Compound; Symmetry; System; Method; Remark; Result; lab value
SbSI; C2/m; N substituting for S, 1 in 12; HSE06+D3(BJ); -; "calculated maximum bandgap in the neighbourhood of the Fermi energy 1.998 eV; calculated occupied-unoccupied gap 0.000 eV"; undoped SbSI (phase not stated): band gap = 1.84 eV (indirect, microrods)
monoclinic MgCd5S2Te4; Cm; neutral magnesium self-interstitial (Mg_i), 24-site supercell; rev-vdW-DF2; -; "calculated maximum bandgap in the neighbourhood of the Fermi energy 0.585 eV; calculated occupied-unoccupied gap 0.585 eV"; -
orthorhombic Al2B3N5; Imm2; -; mTASK; -; "calculated maximum bandgap in the neighbourhood of the Fermi energy 4.539 eV; calculated occupied-unoccupied gap 4.539 eV"; -
CsK2Sb; Fm-3m; -; DFT (PBEsol); -; "calculated maximum bandgap in the neighbourhood of the Fermi energy 1.045 eV; calculated occupied-unoccupied gap 1.045 eV"; band gap = 1.0 eV (cubic, p-type photocathode)
akimotoite (magnesium metasilicate); R-3; magnesium-site ruthenium (Ru_Mg), 1 out of 14; r2SCAN meta-GGA; -; "calculated maximum bandgap in the neighbourhood of the Fermi energy 2.913 eV; calculated occupied-unoccupied gap 2.913 eV"; undoped MgSiO3 (enstatite, Pbca): band gap = 8.8 eV (300 K, normal-incidence specular reflectance)
alpha′-gallium sesquisulfide; Cc; gallium-site hafnium (Hf_Ga) (site 2 of 2), 1 out of 12; HSE06 hybrid DFT; -; "calculated maximum bandgap in the neighbourhood of the Fermi energy 1.988 eV; calculated occupied-unoccupied gap 0.562 eV; net μ_spin per cell 1 μ_B; maximum atom-resolved spin moment 0.306 μ_B"; undoped Ga2S3 (Cc): band gap = 3.2 eV
monoclinic MgZn6O7; Cm; neutral zinc-site vacancy (V_Zn) (site 4 of 6), 28-site supercell; r2SCAN meta-GGA; -; "calculated maximum bandgap in the neighbourhood of the Fermi energy 1.414 eV; calculated occupied-unoccupied gap 0.000 eV"; -
Cd5Hg2Se7; P1; neutral Hg-on-Se antisite (site 5 of 7), 28-atom cell; SCAN0; doubtful; calculated maximum bandgap in the neighbourhood of the Fermi energy 0.954 eV; -
tetragonal Ba2SrNBi; P4/mmm; neutral strontium-on-barium antisite defect (Sr_Ba), 30-site supercell; HSE06 hybrid DFT; doubtful; calculated maximum bandgap in the neighbourhood of the Fermi energy 0.280 eV; -
SiS2; P21/c; Pd substituting for Si, 1 in 12; B1WC; doubtful; calculated maximum bandgap in the neighbourhood of the Fermi energy 1.659 eV; -
LuH2Br; -; neutral lutetium-site vacancy (V_Lu) in a sheet, 32-site supercell; r2SCAN+rVV10; -; "calculated maximum bandgap in the neighbourhood of the Fermi energy 1.905 eV; calculated occupied-unoccupied gap 0.000 eV"; -
SnSb2Te4; R-3m; Li substituting for Sn, 1 in 4; rMS-RPBEl; -; "calculated maximum bandgap in the neighbourhood of the Fermi energy 0.456 eV; calculated occupied-unoccupied gap 0.000 eV"; -
trigonal BaBePH; P3m1; -; HSE06 hybrid DFT; -; "calculated maximum bandgap in the neighbourhood of the Fermi energy 2.096 eV; calculated occupied-unoccupied gap 2.096 eV"; -
orthorhombic Ba2BiInSe5; Cmc2_1; -; DD-r2SCANH; -; "calculated maximum bandgap in the neighbourhood of the Fermi energy 2.138 eV; calculated occupied-unoccupied gap 2.138 eV"; band gap = 1.4 eV
CaO; P63/mmc; P substituting for O, 1 in 16; r2SCAN50; doubtful; calculated maximum bandgap in the neighbourhood of the Fermi energy 4.437 eV; undoped CaO (Fm-3m): band gap = 6.9 eV (direct, from optical data)
Ca2NiN2; I4/mmm; In substituting for Ni, 1 in 6; HSE06 hybrid DFT; doubtful; "calculated maximum bandgap in the neighbourhood of the Fermi energy 0.708 eV; net μ_spin per cell 1 μ_B"; -
monoclinic ordered In0.375Ga0.25Al0.375P; Cm; indium-site thallium (Tl_In) (site 2 of 3), 1 out of 6; HLE17; -; "calculated maximum bandgap in the neighbourhood of the Fermi energy 1.542 eV; calculated occupied-unoccupied gap 1.542 eV"; -
indium orthovanadate-I; -; indium-site antimony (Sb_In) (site 1 of 2), 1 out of 4; HSE06 hybrid DFT; -; "calculated maximum bandgap in the neighbourhood of the Fermi energy 3.332 eV; calculated occupied-unoccupied gap 3.332 eV"; -
cubic LaInF6; Fm-3m; -; r2SCAN+D3(BJ); -; "calculated maximum bandgap in the neighbourhood of the Fermi energy 6.934 eV; calculated occupied-unoccupied gap 6.934 eV"; -
Ag3Cu3P2S8; P1; Co substituting for Cu (site 2 of 3), 1 in 6; HSE06 hybrid DFT; -; "calculated maximum bandgap in the neighbourhood of the Fermi energy 1.857 eV; calculated occupied-unoccupied gap 1.857 eV; net μ_spin per cell 2 μ_B; maximum atom-resolved spin moment 1.897 μ_B"; undoped Ag1.5Cu1.5PS4 (alloy, Pmn21): band gap = 2.37 eV (diffuse reflectance)
tetragonal BeAg2SnSe4; I-42m; beryllium-site copper (Cu_Be), 1 out of 4; HSE06 hybrid DFT; -; "calculated maximum bandgap in the neighbourhood of the Fermi energy 0.516 eV; calculated occupied-unoccupied gap 0.000 eV"; -
chalcopyrite ZnGeSb2; -; neutral zinc-site vacancy (V_Zn), 32-site supercell; r2SCAN meta-GGA; -; "calculated maximum bandgap in the neighbourhood of the Fermi energy 0.227 eV; calculated occupied-unoccupied gap 0.000 eV"; -
Ge2As2Te5; P-3m1; -; DFT-LDA; -; "calculated maximum bandgap in the neighbourhood of the Fermi energy 0.273 eV; calculated occupied-unoccupied gap 0.273 eV"; -
monoclinic ordered SnPtS2.5Se1.5; Pm; neutral selenium-site vacancy (V_Se) (site 2 of 3), 24-site supercell; evGW0@r2SCAN; -; "calculated maximum bandgap in the neighbourhood of the Fermi energy 0.806 eV; calculated occupied-unoccupied gap 0.806 eV"; -